Computed values

[r2SCAN] ordered Ta0.5Nb0.5Al3 (No. 12): electronic density of states near the Fermi level (within about 0.2 eV) = 0.125 states/eV per atom
[PBE] InN (No. 216): K_0 = 121 GPa [expt.: InN (wurtzite, P63mc): bulk modulus = 140 GPa (300 K, adiabatic, derived from measured elastic constants)]
[RPBE] CaWO4 (No. 88), Mo on the W site, substitution level 1/4 (remark: doubtful: it includes the strain energy of another functional's geometry): ΔE_sub = 0.63 eV
[PBE] CdHg2Zn2Te5 (No. 44): formation energy = -0.33 eV/atom
[optB88-vdW] ordered Hf0.5Zr0.5N (No. 187): electronic density of states near the Fermi level (within about 0.2 eV) = 0.256 states/eV per atom
[optB88-vdW] InGaPSb (Cm) (remark: doubtful: it includes the strain energy of another functional's geometry): formation energy = -0.11 eV/atom
[r2SCAN] α-quartz SiO2 (No. 154), (0001) surface, 9.1 Å thick film (remark: doubtful: it includes the strain energy of another functional's geometry): surface energy = 2.58 J m⁻² [expt.: SiO2 (quartz, P3121): mean surface energy = 0.78 J/m² (powder)]
[PBE] B2 FeRh (No. 221), (110) surface, 12.8 Å thick film: mean NN distance = 2.572 Å, film thickness t from the outermost nuclear positions = 10.74 Å, shortest nearest-neighbor distance = 2.504 Å
[PBEsol] Pt4Bi5P3 (R3): electronic density of states near the Fermi level (within about 0.4 eV) = 0.303 states/eV per atom, ΔE_mix vs. Pa-3 PtP2 and Pa-3 PtBi2 = 151.9 meV atom⁻¹
[PBEsol] Li2MnF4 (No. 65), neutral Mn antisite on the Li site, 28-atom cell, chemical potentials of the pure elements: energy of formation = 4.84 eV
[r2SCAN+D3(BJ)] ordered MoS0.5Se1.5 (No. 164), Nb on the Mo site (next to 3 S and 3 Se), substitution level 1/12: a-axis length = 3.285 Å, cell parameter along the c axis = 25.55 Å, ⟨d_NN⟩ (dopant site, 6-fold coordination) = 2.506 Å, relative variation of the volume per atom = 0.560 %
[vdW-DF-cx] ordered Ge1.5Si1.5N4 (No. 174), C on the N site (next to 3 Ge), substitution level 1/16 (remark: doubtful: it includes the strain energy of another functional's geometry): ΔE_sub = 2.93 eV
[r2SCAN] YNi2Ge2 (I4/mmm), neutral H interstitial, 25-atom cell, from the pure elements (remark: doubtful: it includes the strain energy of another functional's geometry): energy of formation = 0.24 eV
[PBE+D3(BJ)] CuSnO2 (No. 99), 2D sheet, number of layers: 1: electron work function = 5.05 eV
[PBE] NiGe (No. 59): formation energy = -0.21 eV/atom
[PBE] MoSTe, Sb on the Te site in a sheet, 25% Sb doping: calculated max. energy gap near E_F = 0.675 eV, calculated gap between the highest occupied and lowest unoccupied levels = 0.000 eV
[PBE] hexagonal CsMgCl3 (No. 194), (11-20) surface, 7.5 Å thick film: surface energy = 0.13 J m⁻²
[PBE] Na3BP2 (No. 14), Se on the P site (site 2 of 2), substitution level 1/8: a-axis length = 6.814 Å, unit cell dimension b = 9.725 Å, cell parameter along the c axis = 9.224 Å, average distance from the dopant site to its nearest neighbor = 1.950 Å, relative variation of the volume per atom = 1.832 %
[r2SCAN] rutile SnO2 (P42/mnm): formation energy = -1.90 eV/atom [expt.: formation enthalpy = -580 kJ/mol (rutile)]
[PBEsol] In4SbAs3 (P-43m), Sn substituting for Sb, 1 in 4: a-axis length = 6.185 Å, ⟨d_NN⟩ (dopant site, 4-fold coordination) = 2.729 Å, relative variation of the volume per atom = 0.032 %
[r2SCAN+D3(BJ)] NaNbCl6 (P21/c): calculated direct gap E_g,dir = 2.557 eV
[LDA] MoO3-II (No. 11), N on the O site (2-fold site), 4.17% N doping: calculated max. energy gap near E_F = 1.006 eV, calculated gap between the highest occupied and lowest unoccupied levels = 0.258 eV [expt.: undoped MoO3 (orthorhombic alpha-MoO3, Pnma): band gap = 3.2 eV]
[PET-OMat-S (machine-learned potential)] B2 IrAl, neutral Al antisite on the Ir site, 32-atom supercell, Al-rich conditions: energy of formation = 0.35 eV
[PBE0@PBE] HfSiO4 (No. 65), (010) surface, 13.1 Å thick film: electron affinity χ = 4.65 eV